Simulation summary

1. CaSe2 in I4/mmm: PBE+D3(BJ) a 3.904 Å, cell length c 9.909 Å, theoretical density 4.354 g/cm^3, mean nearest-neighbour distance 2.646 Å
2. tiemannite (HgSe), +2.4% biaxial strain parallel to (001): Stillinger-Weber (force field) (remark: without LO-TO splitting) highest optical phonon frequency at Γ 213 1/cm; vs observed: unstrained HgSe (F-43m): highest zone-centre phonon 132 cm⁻¹ (far-infrared reflectivity)
3. Mg2ZnO3 in P3m1, P3m1 ordered phase, 33% dissimilar pairs: HSE06@PBE computed bandgap energy 3.95 eV
4. SnSiO4 in Imm2, external pressure of 7.5 GPa: r2SCAN meta-GGA mean atomic volume 16.9 Å³/atom
5. Ru7Co in Pmmm: r2SCAN meta-GGA computed bandgap energy 0.00 eV
6. Ca2RuSnO6 in P4/mmm: MACE-MPA-0 (machine-learned potential) lowest ω_opt(Γ) (< 0 if imaginary) -148.7 1/cm
7. Pb2ZrTiO6 in Pmm2: DFT (PBE) heat of formation -2.38 eV atom⁻¹
8. NbPt2S2Te4 in P3m1, +2% biaxial strain in the (0001) plane: PBE+D3(BJ) a 3.871 Å, cell length c 15.82 Å, theoretical density 8.551 g/cm^3, mean nearest-neighbour distance 2.620 Å, shortest S nearest-neighbour distance 2.509 Å, first-shell S bond distance (max.) 2.546 Å
9. CdZnSn2O6 in R3: DFT (PBEsol) computed bandgap energy 1.03 eV
10. CdHgZn3Se5 in Imm2: PET-MAD-S 1.6 (machine-learned potential) (remark: without LO-TO splitting) highest optical phonon frequency at Γ 226 1/cm
11. Ag7In5 in Imm2, +2.4% uniaxial strain along [100]: PET-OMat-S (machine-learned potential) strain energy 1.094 meV atom⁻¹, uniaxial stress (tension positive) 0.617 GPa
12. MgZnW2O8 in P2, +3% biaxial strain in the (001) plane: GW (G₀W₀@PBEsol) computed minimum vertical band gap 4.721 eV
13. LuYHg6 in R-3m: MACE-MPA-0 (machine-learned potential) lowest ω_opt(Γ) (< 0 if imaginary) 28.14 1/cm
14. NaLiTa2O4 in P-3m1, (0001)-plane biaxial strain: +1.6%, cell clamped out of plane: DFT (PBEsol) computed minimum vertical band gap 1.283 eV
15. Fe3Co3Zn2C2 in P4mm, (001)-plane biaxial strain: +2%, cell clamped out of plane: DFT (PBEsol) computed bandgap energy 0.00 eV
16. Ba in I4/mmm: PBEsol+D3(BJ) bulk modulus 10 GPa; vs observed: Ba (Im-3m): bulk modulus 10.3 GPa (300 K)
17. Ti4AgCu3 in Amm2, +2% biaxial strain in the (001) plane, other dimensions held: DFT (PBE) N(E) within ~0.2 eV of EF 0.653 states/eV per atom, strain energy 10.56 meV atom⁻¹, average in-plane normal stress (+ tensile, − compressive) 5.102 GPa
18. PdCd3 in Pm-3m: r2SCAN meta-GGA (remark: doubtful) N(E) within ~0.2 eV of EF 0.308 states/eV per atom
19. CuSn4 in Ccce, -3% uniaxial strain along [010], other dimensions held: DFT (PBEsol) mean nearest-neighbour distance 2.726 Å, shortest Sn nearest-neighbour distance 2.726 Å, first-shell Sn bond distance (max.) 3.298 Å
20. Fe6PtNi in P4/mmm, uniaxially strained by -1% along [100]: DFT (PBEsol) mean atomic volume 11.8 Å³/atom
21. BaSrHf2O6 in P4/mmm, +1.6% biaxial strain in the (001) plane, other dimensions held: PET-MAD-S 1.6 (machine-learned potential) strain energy 9.093 meV atom⁻¹, average in-plane normal stress (+ tensile, − compressive) 6.140 GPa
22. trigonal Li2ZrF6: DFT (PBE) (remark: doubtful) reciprocal of the direction-averaged inverse hole effective mass 2.235 m₀
23. Ta3WC4 in R-3m, uniaxially strained by -1% along [0001]: DFT (PBEsol) N(E) within ~0.2 eV of EF 0.338 states/eV per atom, strain energy 1.589 meV atom⁻¹, uniaxial stress (tension positive) -4.559 GPa
24. Y3Sc2InAs6 in P3m1: r2SCAN meta-GGA heat of formation -1.43 eV atom⁻¹
25. L12 AuCu3, -0.8% biaxial strain parallel to (001): BLYP mean atomic volume 14.3 Å³/atom; vs observed: unstrained AuCu3 (Pm-3m): volume 13.08 Å³/atom (diffraction)
26. RbNiCl3 in P63/mmc, -2.25% biaxial strain parallel to (0001): DFT (PBE) magnetic moment 0.40 μ_B/atom
27. CdSb2TiS6 in R3: DFT (PBEsol) average electron effective mass 0.57 m₀
28. Al2BN3 in P3m1, external pressure of 6 GPa: DFT (PBE) (remark: doubtful) average electron effective mass 0.68 m₀
29. Cs2YAgF6 in Fm-3m, +1.5% biaxial strain parallel to (110): DFT (PBE) (remark: doubtful) reciprocal of the direction-averaged inverse hole effective mass 2.438 m₀
30. Mo4S7Se in P3m1: PBE+D3(BJ) average electron effective mass 0.65 m₀
31. AlB2-type VB2: DFT (PBEsol) bulk modulus 299 GPa; vs observed: bulk modulus 322 GPa
32. PtNiAgCu5 in Pmm2: DFT (PBE) heat of formation 0.02 eV atom⁻¹